First-principles data

Within LAK, calcite CaCO3 in R-3c is found to have a c33 of 94.6 GPa, a c44 of 37.5 GPa and a c66 of 49.8 GPa. Experiment gives it a C33 of 84 GPa (calcite), a C44 of 32.69 GPa (calcite, single crystal, 300 K) and a C66 of 43.3 GPa (calcite, single crystal).
tetragonal Nb5Si3 in I4/mcm was studied in HSE06+D3, where its unit-cell parameter a equals 6.462 angstrom and its length of lattice vector c equals 11.684 angstrom. In experiments on Nb5Si3 (I4/mcm), a = 10.02, c = 5.069 Å (β, W5Si3 type (D8m)).
alpha-BeSO4 was studied in rVV10, where its ΔH_f equals -1.88 eV per atom. Experiment gives it a formation enthalpy of -1200.8 kJ/mol (tetragonal, 298 K).
L10 TiAl was studied in GGA-PBE, where its ΔH_f equals -0.41 eV per atom. Experimentally, it has a formation enthalpy of -72.7 kJ/mol.
double perovskite Cs2TlAgBr6 was studied in RPBE, where its unit-cell parameter a equals 11.625 angstrom. Experiment gives Cs2TlAgBr6 (Fm-3m) a = 11.08 Å.
LaRh in Cmcm was studied in HSE, where its unit-cell parameter a equals 3.948 angstrom, its cell parameter along the b axis equals 10.769 angstrom and its length of lattice vector c equals 4.378 angstrom.
Within PBE+U, pyrite-type MnTe2 in Pa-3 is found to have a unit-cell parameter a of 7.069 angstrom. Measurements on it find a = 6.94 Å (cP12).
Within HSE, chalcopyrite LiInTe2 (at the r2SCAN+rVV10 geometry) is found to have a calculated band gap of 2.32 eV. As measured, LiInTe2 (I-42d) has a band gap of 1.46 eV (chalcopyrite).